Computed values

BLYP predicts that Ti2InC (P63/mmc) has a compression modulus of 113 GPa. When it is measured, the bulk modulus is 148 GPa (211 MAX phase, hexagonal, powder, 300 K, high-pressure synchrotron XRD in DAC).